First-principles data

1. orthorhombic PtSn4 in Ccce: r²SCAN+D3(BJ) volume 23.4 A^3/atom; vs experimental value: volume 23.39 Å³/atom (diffraction)